As measured, AlSb (F-43m) has an electron mass of 0.4 m_e (zincblende). At the WC level, AlSb in F-43m shows an effective mass of electrons of 0.33 mₑ.

According to PBEsol, rock-salt SSr (+1.2% equibiaxial strain in (001)) (remark: doubtful) has an effective mass of electrons of 0.41 mₑ.

At the PBEsol level, In2AlAs3 in Imm2 (remark: doubtful: the gap is so narrow that the bands may be inverted) shows an effective mass of electrons of 0.02 mₑ.

According to rSCAN, In2AlPSb2 in I-4m2 has an effective mass of electrons of 0.06 mₑ.

According to revPBE, tetragonal C$_{2}$SiTi in #115 has an effective mass of electrons of 0.51 mₑ.

According to LDA, tetragonal CdTe$_{2}$Zn in #115 has an effective mass of electrons of 0.07 mₑ.

At the PBEsol level, monoclinic Cu$_{3}$GaIn$_{2}$O$_{6}$ in #12 shows an effective mass of electrons of 0.47 mₑ.

Experimentally, InP (P63mc) has an electron mass of 0.078 m_e (nanostructure, along c, magneto-photoluminescence up to 29 T). At the AM05 level, wurtzite InP in P63mc shows an effective mass of electrons of 0.06 mₑ.

According to PBEsol, monoclinic As$_{3}$Ba$_{2}$BiMg$_{4}$ in #8 (remark: doubtful) has an effective mass of electrons of 0.34 mₑ.

At the PBE level, cubic AuCs in #221 (-3.6% axial strain in the [001] direction) shows an effective mass of electrons of 0.23 mₑ.

At the r2SCAN level, Ruddlesden-Popper O$_{4}$Sr$_{2}$Ti (-3% biaxial (001) strain at constant perpendicular cell length) (remark: doubtful) shows an effective mass of electrons of 0.60 mₑ.

At the PBEsol level, cubic HI$_{3}$K$_{4}$ in #221 shows an effective mass of electrons of 0.62 mₑ.

At the LDA level, antifluorite Rb2S in Fm-3m shows an effective mass of electrons of 0.32 mₑ.

According to PBE, cubic Rb$_{2}$Te in #225 (at the lattice parameters of Rb$_{2}$Se) has an effective mass of electrons of 0.30 mₑ.

At the PBE level, O3-NaO$_{2}$Rh (remark: doubtful) shows an effective mass of electrons of 0.87 mₑ.

According to r²SCAN+D3(BJ), tetragonal Al$_{2}$GaP$_{3}$ in #119 (-0.8% axial strain in the [001] direction) (remark: doubtful) has an effective mass of electrons of 0.34 mₑ.